* Sc3GaAlN5 (R3m): PBE K0 208 GPa
* 4H-SiC, uniaxial [0001] strain of +3%: HSE06 computed band gap 2.98 eV; vs expt.: unstrained SiC (4H, P63mc): band gap 3.1 eV (298 K)
* SnTaBa₂O₆ (P4/mmm, no. 123), (001) biaxial strain, ε = +4.5%: PBEsol a-axis length 4.288 Å, c-axis lattice parameter 16.29 Å, ρ 7.433 g/cm3, ⟨dNN⟩ 2.233 Å, shortest O nearest-neighbour distance 1.922 Å, longest O bond length in the first coordination shell 2.159 Å
* AlAuBr₄ (R3̄m, no. 166): r2SCAN density of electronic states g(E) within roughly 0.2 eV on either side of the Fermi level 0.842 states/eV per atom
* α-MoNa₂O₄: PBE0@PBE computed band gap 6.91 eV; vs expt.: optical gap 4.57 eV (absorption edge from [F(R)hv]^2 plot, UV-Vis diffuse reflectance)
* ZrAl₂PbO₆ (I4̄2m, no. 121), under 10 GPa: r2SCAN change in cell volume -4.368 %
* TaBiC₂ (R3m, no. 160): MACE-MPA-0+D3(BJ) (machine-learned potential) (remark: doubtful: it relaxed to a cell whose proportions differ from the given one's by over 8%; without LO-TO splitting) maximum zone-center phonon frequency (no LO-TO splitting) 487 cm^-1
* Ta2Cr3NbC6 (Pmmm), -0.75% uniaxial strain along [010]: LAK density of electronic states g(E) within roughly 0.4 eV on either side of the Fermi level 0.232 states/eV per atom, spin polarization near the Fermi level 28.98 %, largest atomic spin magnetic moment 2.580 μB
* D023 Al₃Zr, under 4 GPa: r2SCAN average volume per atom 16.6 Å³/atom; vs expt.: Al3Zr (I4/mmm) at ambient pressure: volume 17.34 Å³/atom (diffraction)
* rhombohedral FeBiO₃ (R3c, no. 161): PBE a-axis length 5.619 Å, c-axis lattice parameter 14.01 Å, ρ 8.134 g/cm3, ⟨dNN⟩ 2.026 Å, shortest Bi nearest-neighbour distance 2.309 Å, longest Bi bond length in the first coordination shell 2.489 Å; vs expt.: a = 5.578, c = 13.868 Å (rhombohedrally distorted perovskite, hexagonal setting), density 8.331 g/cm³ (perovskite, from unit-cell volume)
* GeSnSe₄, 2D slab, keeping the HfSnSe₄ lattice: PW91 VBM depth below vacuum 5.86 eV
* Ge₂BiSb₃Te₈ (Cm, no. 8): PET-OMat-S (machine-learned potential) Voigt–Reuss–Hill shear modulus 8.98 GPa, Young's modulus (Voigt–Reuss–Hill average) 24.54 GPa, νH 0.367, isotropic aggregate VP 2.543 km s⁻¹, S-wave velocity of the polycrystalline material 1.167 km s⁻¹, elastic Debye temperature θD 124.2 K
* rock salt ZrC (Fm3̄m, no. 225), under 10 GPa: PET-MAD-S 1.6 (machine-learned potential) (remark: without LO-TO splitting) maximum zone-center phonon frequency (no LO-TO splitting) 427 cm^-1; vs expt.: ZrC (Fm-3m) at ambient pressure: zone-centre TO phonon 13 THz (zone-centre optical mode, TO and LO not distinguished)
* cubic SnBaO₃, uniaxial [001] strain of -1.5%: PBE+SOC energy difference ΔE with respect to the unstrained lattice 2.475 meV per atom, σ (uniaxial, tension positive) -3.523 GPa
* K2NaAsCl6 (Fm-3m), at 2 GPa: PBE electron band mass 0.53 m_0
* Ti₂TaBa₃O₉ (P4/mmm, no. 123), uniaxial [110] strain of +1.5%: MACE-MPA-0 (machine-learned potential) average volume per atom 13.7 Å³/atom